PW91 gives NiCuAl2 (space group P4/mmm) (+3.6% biaxial strain in the (001) plane) a volume of 13 Å3/atom.

PBEsol predicts that cobalt manganite (space group Fd-3m, #227) (remark: not the ground state; doubtful) has a D(E) averaged from about 0.4 eV below to about 0.4 eV above EF of 0.650 states/eV per atom, an electron spin polarization in an energy window around EF of -95.77 % and a maximum spin magnetic moment on a single atom of 1.993 μB.

r2SCAN predicts that Pb5Se2Te3 (space group C2/m) (+0.5% biaxial strain in the (001) plane) has a harmonic mean of the directional hole effective masses of 0.116 mₑ.

MACE-MPA-0 (machine-learned potential) predicts that HfZrNb2O8 (space group Pm, #6) (remark: without LO-TO splitting) has an ω_max(Γ) of 702 cm⁻¹.

SevenNet-l3i5 (machine-learned potential) gives Tl2DyCuCl6 (space group Fm-3m, #225) a volume of 27 Å3/atom.

PBEsol+D3(BJ) gives wurtzite ZnS (space group P63mc) (-1% biaxial strain in the (0001) plane) a theoretical minimum direct band gap of 2.274 eV. Experimentally, unstrained ZnS (2H, P63mc) has a band gap of 3.91 eV (2 K, gap at Gamma).

MACE-MPA-0 (machine-learned potential) gives Pt5CoSi2Ge (space group Pm, #6) (remark: without LO-TO splitting) an ω_max(Γ) of 359 cm⁻¹.

PBE gives CdZnS2 (space group Pmn21) a unit-cell edge length a of 4.002 angstrom, a unit-cell parameter b of 7.040 angstrom, a lattice parameter c of 6.535 angstrom, a density of 4.364 g/cc and a ⟨dNN⟩ of 2.408 angstrom.

PBEsol predicts that 4H-silicon carbide (relaxed from P63mc polymorph 2) has an E_form of -0.3 eV atom⁻¹. In the lab, it shows a formation enthalpy of -66.6 kJ/mol (4H).

revPBE gives paraelectric LN a volume of 11 Å3/atom. As measured, LiNbO3 (R-3c) has a volume of 10.29 Å³/atom (diffraction).

revPBE+D4 predicts that MgS2 (space group R-3m) (started as R-3m) has a volume of 20 Å3/atom.

MACE-MPA-0 (machine-learned potential) gives HgMnS2 (space group P3m1, #156) a bulk modulus B0 of 44 GPa.